{"compound": "berndtite (stannic sulfide)", "space_group": "P-3m1, #164", "system": "(0001) in-plane biaxial strain of -2.4%", "method": "PBE+D3(BJ)", "E_strained − E_unstrained [meV/atom]": 12.85, "average in-plane stress (σ_xx + σ_yy)/2 (tensile > 0) [GPa]": -3.908}
{"compound": "CrTiHfN3", "space_group": "P3m1", "method": "MACE-MPA-0 (machine-learned potential)", "bulk modulus B_0 [GPa]": 245}
{"compound": "Ni2PdCuSn4", "space_group": "P2/m", "method": "DFT (PBEsol)", "average volume per atom [Å^3/atom]": 17.9}
{"compound": "L12 Pt3Pb", "experiment": "a = 4.058 Å (diffraction)", "method": "DFT (PBEsol)", "crystal density [g/cc]": 19.54, "mean nearest-neighbor separation [angstrom]": 2.877, "unit cell dimension a [angstrom]": 4.068, "average distance from the Pb site to its 12 nearest neighbors [angstrom]": 2.877}
{"compound": "scandium monotelluride", "space_group": "Fm-3m, #225", "system": "fixed ScSe cell", "method": "DFT (PBEsol)", "density of states within about 0.2 eV of the Fermi energy [states/eV per atom]": 0.513, "Fermi-surface average of v_F [10⁵ m/s]": 7.315}
{"compound": "MgFeO3", "space_group": "R-3, #148", "method": "BLYP", "density of states within about 0.2 eV of the Fermi energy [states/eV per atom]": 0.597, "spin polarization ratio near the Fermi energy [%]": -100, "maximum spin magnetic moment on a single atom [μ_B]": 1.605}
{"compound": "CaSrSn2O6", "space_group": "P4/mmm, #123", "method": "DFT (PBE)", "calculated band gap E_g [eV]": 1.34}
{"compound": "Pb4Sn3Se7", "space_group": "R-3m", "system": "+1% biaxial strain in the (0001) plane", "method": "DFT-LDA", "ε_zz (z normal to the (0001) plane) [%]": -1.108}
{"compound": "HfSnSe4", "space_group": "I-4, #82", "system": "fixed HfSnS4 cell", "method": "DFT (PBE)", "conduction-band effective mass [m₀]": 0.67}
{"compound": "Ga2NP", "space_group": "Pm, #6", "system": "(100) in-plane biaxial strain of -2%", "method": "MACE-MPA-0+D3(BJ) (machine-learned potential)", "E_strained − E_unstrained [meV/atom]": 5.634, "average in-plane stress (σ_xx + σ_yy)/2 (tensile > 0) [GPa]": -2.952}
{"compound": "B4AlSbAs4", "space_group": "Cm, #8", "system": "under +3% shear between [010] and [001]", "method": "HSE06@PBE", "calculated minimum direct energy gap [eV]": 1.541}
{"compound": "Ti2TaNb3N6", "space_group": "Cm", "system": "-1.2% biaxial strain in the (100) plane", "method": "DFT (PBE)", "average volume per atom [Å^3/atom]": 10.2}
{"compound": "Ca3ZnF8", "space_group": "Cmmm", "method": "hybrid DFT (HSE06)", "calculated minimum direct energy gap [eV]": 8.021}
{"compound": "lead zirconate titanate 50/50", "space_group": "P4/mmm, #123", "method": "SevenNet-l3i5 (machine-learned potential)", "lowest zone-centre optic mode frequency (negative when imaginary) [1/cm]": -291.6}
{"compound": "Au5Bi", "space_group": "R32, #155", "method": "DFT (PBE)", "average volume per atom [Å^3/atom]": 20.0}
{"compound": "WMoS2Se2", "space_group": "P3m1, #156", "method": "PBE+D3(BJ)", "average volume per atom [Å^3/atom]": 18.5}